Simulation summary

Mn5B2P (space group I4/mcm); DFT-r2SCAN; mean atomic volume 9.9 Å^3/atom
TaNiP2 (space group Pnma); DFT-r2SCAN; mean atomic volume 13.6 Å^3/atom
epsilon-tantalum nitride (space group P-62m); DFT-PBE; mean atomic volume 11.5 Å^3/atom [lab value: volume = 11.34 Å³/atom (diffraction)]
Ge2TeSe (space group P63mc); r²SCAN+D4; mean atomic volume 26.3 Å^3/atom
Li2BeP4O12 (space group P-4); DFT-HSE06; mean atomic volume 11.6 Å^3/atom
LiV2O4 (space group P21); r²SCAN+U; mean atomic volume 10.4 Å^3/atom [lab value: LiV2O4 (Fd-3m): volume = 10.00 Å³/atom (295 K, diffraction)]
Li2Mn3GaO8 (space group C2/m); r²SCAN+U; mean atomic volume 10.0 Å^3/atom
Li3I2Cl (space group I-4m2); r²SCAN+rVV10; mean atomic volume 27.5 Å^3/atom
NaMn2HO2 (space group Cc); DFT-r2SCAN; mean atomic volume 12.8 Å^3/atom
YCuIn (space group P-62m); DFT-PBE; mean atomic volume 21.3 Å^3/atom
molybdenum tribromide (space group C2/m); rev-vdW-DF2; mean atomic volume 26.4 Å^3/atom [lab value: MoBr3 (Pmmn): volume = 28.53 Å³/atom (diffraction)]
ScCo2 (space group Fd-3m), no spin; DFT-PBE; mean atomic volume 13.3 Å^3/atom [lab value: ScCo2 (Fd-3m): volume = 13.63 Å³/atom (diffraction)]
STO (space group R-3); r²SCAN+rVV10; mean atomic volume 13.1 Å^3/atom [lab value: SrTiO3 (Pm-3m): volume = 11.85 Å³/atom (diffraction)]
L12 scandium trialuminide; DFT-PBE; mean atomic volume 17.3 Å^3/atom
LiPt (space group P-6m2); DFT-r2SCAN; mean atomic volume 13.6 Å^3/atom [lab value: volume = 13.62 Å³/atom (diffraction)]
AuS2Br (space group C2/m); r²SCAN+rVV10; mean atomic volume 23.1 Å^3/atom